First-principles data

Compound	Space group	Case	Functional	Calculated bandgap energy [eV]	observed
Zr₂TiSiO₈	No. 119	-1% biaxial strain in the (001) plane	r2SCAN meta-GGA	3.95	-
TaVN₂	No. 156	-1% uniaxial strain along [0001]	DFT (PBEsol)	0.00	-
Y2HfNbO7	Cm	-	AM05	0.00	-
SnSi₅C₆	No. 8	-1.2% biaxial strain in the (001) plane	LAK	2.73	-
Ir7Pt	Cmmm	-1.2% biaxial strain in the (010) plane	rSCAN	0.00	-
Li₂GeS₃	No. 9	+3.38% shear strain between [001] and [010]	DFT-LDA	2.14	-
Zr₂TiSSe₅	No. 8	+1% uniaxial strain along [010]	DFT-LDA	0.00	-
Ni3Cd3AlAs	Pmm2	at 7.5 GPa	r2SCAN meta-GGA	0.00	-
CdGe₂SnO₅	No. 156	on the lattice of ZnGe2SnO5	HSE06 hybrid DFT	0.00	-
AgCuAl	P3m1	+1.2% uniaxial strain along [0001]	DFT (PBE)	0.00	-
BiTeI	-	sheet, +2% biaxial strain in its plane	DFT (PBEsol)	1.37	-
Cu₄In₃GaO₈	No. 164	-	DFT (PBEsol)	0.41	-
Sc₂AuZnGe₂	No. 25	-	vdW-DF	0.00	-
Hf₃ZrO₈	No. 65	-	r2SCAN+rVV10	4.01	-
Cs₂SnPbCl₆	No. 123	at 8 GPa	DFT (PBEsol)	0.00	-
Ge₂N₂O	No. 36	+2% biaxial strain in the (100) plane	PBE0	4.66	-
hexagonal BN	-	+1.6% uniaxial strain along [11-20]	GLLB-SC	6.27	unstrained BN (hexagonal, P63/mmc): band gap 5.9 eV (direct)
BaPbHf₂O₆	No. 38	-	DFT (PBE)	3.82	-
TaNbCN	R3m	-	DFT (PBEsol)	0.00	-
CaSO₄	No. 216	+1% uniaxial strain along [001], other dimensions held	DFT (PBEsol)	5.15	-
ScInO3	R32	+2% biaxial strain in the (0001) plane	r2SCAN meta-GGA	3.22	-
SrGa₂Se₄	No. 66	-	PBEsol+D3(BJ)	1.80	-
In₂GaAlN₄	No. 8	-	HSE06@PBE	1.77	-
LiFeNb₂O₆	No. 25	at 8 GPa	WC	0.00	-
Sn4S5Se3	Cm	-3% biaxial strain in the (001) plane, other dimensions held	DFT (PBEsol)	0.32	unstrained SnS1.25Se0.75 (alloy, P-3m1): optical gap 1.71 eV (300 K, piezoreflectance)
Ga₄As₃P	No. 215	-	r2SCAN meta-GGA	0.94	Ga4As3P (alloy, F-43m): band gap 1.72 eV (film, photoluminescence)
TiMoGe₄	No. 13	-	r2SCAN+rVV10	0.00	-
Zr₃N₂O₃	No. 63	-1% uniaxial strain along [001]	PBE0@PBE	5.12	-
TlPbCl₂Br	No. 51	at 6 GPa	WC	1.13	-
InGaAlSb₃	No. 156	+1.5% uniaxial strain along [1-100]	PW91	0.00	-
Na₃LiNb₄O₁₂	No. 5	-	r2SCAN meta-GGA	4.20	-
CaAl2SnO6	R32	at 7.5 GPa	DFT (PBEsol)	1.20	-